* MoPt2-type VNi2, at a pressure of 4.5 GPa: PET-OMAD-S (machine-learned potential) mean atomic volume 10.8 Å3/atom [lab value: VNi2 (Immm) at ambient pressure: volume 11.57 Å³/atom (diffraction)]